Mn₄AlC (I422, no. 97) was studied in SevenNet-l3i5 (machine-learned potential), where its volume equals 10 Å³ per atom.
In the lab, unstrained PbS (Fm-3m) shows a highest zone-centre phonon of 65 cm⁻¹ (at 300 K). rocksalt PbS (+1% strain along the [110] axis, no transverse cell relaxation) was studied in LDA (remark: without LO-TO splitting), where its highest zone-center phonon equals 79 cm⁻¹.